Simulation summary

Formula, Space group, Case, Functional, Remark, Result, experimental value
PbSrZrSnO6, P4/mmm, -, PBEsol, -, unit-cell parameter a 4.112 Å; lattice constant c 16.36 Å; ρ_calc 7.212 g/cm^3; average nearest-neighbor distance 2.211 Å, -
Y3Sc2InN6, P2/m, +0.75% uniaxial strain along [100], HSEsol, -, calculated Eg^dir 1.527 eV, -
NbRuCoAl, P4mm, -0.8% biaxial strain in the (001) plane, PBEsol, -, mean density of states in a window of roughly ±0.2 eV centred on EF 0.753 states/eV per atom; average Fermi velocity 2.850 10⁵ m/s; total energy per atom referenced to zero strain 2.178 meV per atom; half-trace of the in-plane stress tensor (compression negative) -2.706 GPa, -
ordered In0.625Ga0.375Te, C2, -, AM05, -, mean atomic volume 30.8 Å3/atom, -
ZnSe (zinc selenide), P6_3mc, same cell size and shape as ZnS, PET-MAD-S 1.6 (machine-learned potential), -, arithmetic mean of the Voigt and Reuss shear moduli 25.31 GPa; Hill-averaged Young's modulus 70.90 GPa; elastic stiffness coefficient c11 152.7 GPa; elastic stiffness coefficient c12 103.9 GPa; elastic stiffness coefficient c13 94.25 GPa; elastic stiffness coefficient c33 182.8 GPa, "unstrained ZnSe (F-43m): shear modulus 28.5 GPa (polycrystal), Young's modulus 70.3 GPa (polycrystal, CVD)"
ordered Mg0.5Zn0.5O, R3m, -, r²SCAN, -, calculated Eg^dir 2.117 eV, "Mg0.5Zn0.5O (alloy, P63mc): band gap 4.5 eV (film)"
MoCrO6 (molybdenum chromium oxide), Pm, -, PBE+D3(BJ), doubtful, electron effective mass m* 3.23 mₑ, -
ordered In0.75Ga0.25N, P3m1, "biaxial ε∥ = +2.4%, (10-10) plane", vdW-DF-cx, -, total energy per atom referenced to zero strain 11.47 meV per atom; half-trace of the in-plane stress tensor (compression negative) 5.084 GPa, -